We ran PET-OMat-S (machine-learned potential) on tetragonal PbGe$_3$ [P$\bar{4}$m2, #115] (+1% isotropic strain within the (110) plane) and found that its volume per atom is 28.8 Å³ per atom.
We ran DFT-PBEsol on rhombohedral Sn$_3$TiS$_7$Se [R3m, #160] ([0001] axis strained uniaxially by -1%) and found that its volume per atom is 22.6 Å³ per atom.
We ran DFT-PBEsol on hexagonal Al$_3$Pd$_2$Gd [P6/mmm, #191] and found that its volume per atom is 17.4 Å³ per atom. Measurements on Al3Pd2Gd (P6/mmm) find a volume of 17.60 Å³/atom (diffraction).
We ran mBEEF on CdAs2 [I4122] and found that its volume per atom is 25.7 Å³ per atom.
When tetragonal Al$_3$GaPd$_4$La$_2$ [P$\bar{4}$m2, #115] is calculated with mBEEF, the volume per atom is 19.4 Å³ per atom.
We ran DFT-HSE06 on tetragonal PbGe$_4$SiN$_8$ [I$\bar{4}$, #82] ([001] axis strained uniaxially by -1.6%) and found that its volume per atom is 11.7 Å³ per atom.
When orthorhombic Ga$_2$GeO$_5$ [Pnnm, #58] (at 10 GPa) is calculated with PET-OMAD-S (machine-learned potential), the volume per atom is 11.5 Å³ per atom.
When NbV3Mo2Si2 [Pmm2] (+1.5% uniaxial strain along [010]) is calculated with DFT-PBEsol, the volume per atom is 13.9 Å³ per atom.